orthorhombic copper metagermanate in Pmma / rVV10 (remark: not the ground state) / max. atomic spin moment ms 0.640 μB
ZnCrF6 in R-3, +2.4% uniaxial strain along [0001] / HISS / max. atomic spin moment ms 1.732 μB / energy difference ΔE with respect to the unstrained lattice 1.520 meV per atom / uniaxial stress σ (positive in tension) 1.645 GPa
M'-gadolinium orthotantalate, strained +1.5% in shear between [010] and [100] / PBEsol / max. atomic spin moment ms 6.870 μB / energy difference ΔE with respect to the unstrained lattice 0.624 meV per atom / shear stress component 1.072 GPa
As4 Be1 Ge1 Mn1 Si1 in I-4 / r2SCAN / max. atomic spin moment ms 4.251 μB
Ce3 Hg4 Sr1 in Im-3m / LDA / max. atomic spin moment ms 0.879 μB
defect chalcopyrite manganese selenogallate / PBEsol / max. atomic spin moment ms 4.185 μB [observed: ordered moment = 4.8 μB (for Mn, neutron powder diffraction at 4.2 and 3 K)]
copper(II) metavanadate (CuV2O6) in P-1, uniaxial [001] strain of +1% / PBEsol / max. atomic spin moment ms 0.563 μB / energy difference ΔE with respect to the unstrained lattice 0.222 meV per atom / uniaxial stress σ (positive in tension) 0.561 GPa [observed: CuV2O6 (P-1): ordered moment = 0.72 μB (for Cu, assuming one of two possible magnetic structures, extrapolated to 0 K, by neutron diffraction, on a powder)]
HfVSi2O7 in C2 / WC / max. atomic spin moment ms 2.491 μB
Ba1 F6 Ni1 Zn1 in P312 / PBEsol+SOC / max. atomic spin moment ms 1.668 μB / magnitude of the largest atomic orbital magnetic moment 0.163 μB
Cl2 Mn1 O2 Sr2 in I4/mmm, uniaxial [001] strain of -1.6% / HSE06 / max. atomic spin moment ms 4.303 μB / energy difference ΔE with respect to the unstrained lattice 1.046 meV per atom / uniaxial stress σ (positive in tension) -1.140 GPa
Cr1 Ga2 Se4 in P-3m1 / HSE06 / max. atomic spin moment ms 3.731 μB
Fe1 Hf2 Li1 O6 in R3 / vdW-DF-cx+U / max. atomic spin moment ms 4.295 μB
Ba2 Fe1 In1 O6 in Fm-3m / PBEsol (remark: not the ground state; doubtful: two programs disagree under PBEsol) / max. atomic spin moment ms 2.260 μB
In1 O6 Ru1 Sr2 in Fm-3m, in the Sr2RuAlO6 lattice / PBEsol / max. atomic spin moment ms 1.551 μB
Mn1 S6 V2 in C2/m / HSE06+D3(BJ) (remark: doubtful) / max. atomic spin moment ms 3.109 μB
cubic manganese hexafluorozirconate in Fm-3m, -0.5% (001) biaxial strain / r2SCAN / max. atomic spin moment ms 4.429 μB / energy difference ΔE with respect to the unstrained lattice 0.544 meV per atom / average in-plane stress (tensile positive) -1.016 GPa